{"compound": "andalusite-type Al2GeO5", "method": "r2SCAN", "mean atomic volume [Å3/atom]": 11}
{"compound": "hexagonal Zn4CoNd", "space_group": "P-6m2, #187", "method": "r2SCAN", "remark": "4f moments left out", "total magnetic moment per atom [μB per atom]": 0.0}
{"compound": "tetragonal Fe3Mn", "space_group": "P4/mmm, #123", "method": "r2SCAN", "largest atomic magnetic moment [Bohr magnetons]": 3.18, "spontaneous magnetization [T]": 0.00, "Fermi-level spin polarization magnitude [%]": 0.00, "energy of the lowest non-ferromagnetic order relative to the ferromagnetic state [meV per magnetic atom]": -42}
{"compound": "hexagonal PbTi2C", "space_group": "P6_3/mmc, #194", "method": "PBEsol", "modulus of rigidity [GPa]": 83, "elastic modulus (E) [GPa]": 205}
{"compound": "CoRuO4", "space_group": "Cmmm", "method": "r2SCAN", "modulus of rigidity [GPa]": 130.2, "elastic modulus (E) [GPa]": 337}
{"compound": "Y3Ga5O12", "space_group": "Ia-3d", "measured": "optical gap 5.5 eV (295 K, absorption onset)", "method": "HSE06", "calculated band gap [eV]": 5.3}
{"compound": "monoclinic Cr5Te8", "space_group": "C2/m, #12", "method": "r2SCAN", "mean atomic volume [Å3/atom]": 26}
{"compound": "orthorhombic PtPb2O4", "space_group": "Pbam, #55", "system": "(110) facet", "method": "r2SCAN+rVV10", "E_surf [J/m2]": 0.5}
{"compound": "tetragonal ThAsTe", "space_group": "P4/nmm, #129", "method": "r2SCAN+rVV10", "bulk modulus K [GPa]": 82}
{"compound": "monoclinic gadolinium niobate", "method": "r2SCAN", "modulus of rigidity [GPa]": 59, "elastic modulus (E) [GPa]": 156}
{"compound": "hexagonal AlCe3", "measured": "formation enthalpy -110 kJ/mol (give or take 0.02, at 300 K, by direct isoperibol calorimetry)", "method": "r2SCAN", "E_form [eV per atom]": -0.2}
{"compound": "cubic WZr3N6", "space_group": "Ia-3, #206", "method": "the Wannier-Mott model (on r2SCAN's masses and permittivity)", "remark": "by the Wannier-Mott model", "binding energy Eb of the lowest singlet exciton (G₀W₀ bands) [eV]": 0.0314}
{"compound": "PrCoSi", "space_group": "P4/nmm", "method": "r2SCAN, with faces that a learned potential relaxed and DFT didn't", "formation energy of a 5 nm nanoparticle from MLIP-relaxed slabs (no DFT relaxation) [eV per atom]": -0.420}
{"compound": "zinc-blende boron nitride", "measured": "BN (hexagonal (layered), P63/mmc): smallest direct gap 6.42 eV (film, 300 K, photocurrent excitation spectroscopy)", "method": "HSE06", "calculated min. direct gap [eV]": 10.59}
{"compound": "tetragonal Ga2CdSiAs4", "space_group": "I-42m, #121", "method": "r2SCAN", "total magnetic moment per atom [μB per atom]": 0.0}
{"compound": "tetragonal Ga3AgAs2Se2", "space_group": "P-4m2, #115", "method": "r2SCAN", "E_form [eV per atom]": -0.5}